First-principles data

Crystal & Space group & System & Theory & Result & lab value \\
\hline
(110) CoNiSi surface & F-43m, #216 & 9.5-Å-thick slab & DFT-PBEsol & work function φ 4.51 eV & - \\
Cd2ZnS2Se & P3m1, #156 & - & PET-MAD-S 1.6+D3(BJ) (machine-learned potential) & cell volume per atom 24.1 Å³ per atom & - \\
(100) anatase-type stannic oxide surface & I4_1/amd, #141 & 6.0-Å-thick slab & DFT (r2SCAN) & ionization potential (IP) 6.74 eV & SnO2 (rutile, P42/mnm): ionisation energy 8.5 eV \\
Hf2SiGeO8 & Immm & - & HSE06@PBE & calculated band gap 3.41 eV & - \\